Crystal & Space group & System & Theory & Result & experiment \\
\hline
hexagonal zinc telluride & P6$_{3}$mc & - & PBEsol & ρ 5.732 g/cm^3; average nearest-neighbor distance 2.627 Å; unit-cell edge length a 4.280 Å; c-axis length 7.046 Å; mean distance between the zinc site and the 4 closest atoms 2.628 Å & a = 4.31, c = 7.09 Å (hexagonal high-temperature form, high-temperature form, above 430 C); ZnTe (cubic, F-43m): density = 5.636 g/cm³ (single crystal, 298 K) \\
B20 manganese monosilicide & - & +2.4% uniaxial strain along [110] & PBEsol & ρ 6.084 g/cm^3; average nearest-neighbor distance 2.269 Å; minimum distance from Si to its nearest neighbors 2.254 Å; maximum first-shell bond length around silicon 2.828 Å; mean strain normal to the load axis -0.506 % & unstrained MnSi (P213): density = 5.9 g/cm³ (288 K) \\
AlB$_{2}$P$_{3}$ & R32 & - & PBE & ρ 2.195 g/cm^3; average nearest-neighbor distance 1.947 Å; unit-cell edge length a 5.801 Å; c-axis length 22.04 Å; average P-site bond length (first coordination sphere) 1.909 Å & - \\
BaCaHf$_{2}$O$_{6}$ & P4/mmm & - & PBE & ρ 7.326 g/cm^3; average nearest-neighbor distance 2.231 Å; unit-cell edge length a 4.150 Å; c-axis length 8.297 Å; mean distance between the hafnium site and the 6 closest atoms 2.075 Å & - \\
Li$_{3}$In & Fm-3m & -1.5% uniaxial strain along [110] & PBE & ρ 3.087 g/cm^3; average nearest-neighbor distance 2.862 Å; minimum distance from In to its nearest neighbors 2.866 Å; maximum first-shell bond length around indium 2.880 Å; mean strain normal to the load axis 0.480 % & - \\
4H-tin(IV) sulfide & - & - & PBE+D3(BJ) & ρ 4.484 g/cm^3; average nearest-neighbor distance 2.582 Å; unit-cell edge length a 3.666 Å; c-axis length 11.63 Å; shortest interatomic distance involving Sn 2.581 Å & a = 3.65, c = 11.8 Å (berndtite-4H); SnS2 (α): density = 4.5 g/cm³ \\
HfTaC$_{2}$ & R-3m & - & PBE & ρ 13.48 g/cm^3; average nearest-neighbor distance 2.264 Å; unit-cell edge length a 3.217 Å; c-axis length 15.82 Å; mean distance between the tantalum site and the 6 closest atoms 2.250 Å & Ta0.5Hf0.5C (alloy, rock salt, Fm-3m): density = 13.6 g/cm³ (X-ray diffraction) \\
ordered InP$_{0.25}$As$_{0.75}$ & Pmm2 & - & PBE & ρ 5.149 g/cm^3; average nearest-neighbor distance 2.634 Å; unit-cell edge length a 4.336 Å; unit-cell edge length b 8.685 Å; c-axis length 6.124 Å; mean distance between the indium site and the 4 closest atoms 2.656 Å & - \\
hcp elemental silver & P6$_{3}$/mmc & - & PBEsol & ρ 10.72 g/cm^3; average nearest-neighbor distance 2.866 Å; unit-cell edge length a 2.866 Å; c-axis length 4.697 Å; mean distance between the silver site and the 12 closest atoms 2.870 Å & a = 2.93, c = 4.79 Å (diffraction); Ag (Fm-3m): density = 10490 kg/m³ (>99% pure) \\
InBNP & Amm2 & - & r²SCAN+rVV10 & ρ 4.179 g/cm^3; average nearest-neighbor distance 1.902 Å; unit-cell edge length a 5.694 Å; unit-cell edge length b 3.289 Å; c-axis length 21.72 Å; average In-site bond length (first coordination sphere) 2.016 Å & - \\
Ti4SSe5Te2 & Pm & - & PBE+D3(BJ) & ρ 5.510 g/cm^3; average nearest-neighbor distance 2.554 Å; unit-cell edge length a 6.024 Å; unit-cell edge length b 3.486 Å; c-axis length 12.54 Å; conventional unit cell angle β 90.02 deg & - \\
InAlO$_{3}$ & R32 & - & PBEsol & ρ 5.951 g/cm^3; average nearest-neighbor distance 1.973 Å; unit-cell edge length a 5.192 Å; c-axis length 13.61 Å; mean distance between the indium site and the 6 closest atoms 2.181 Å & - \\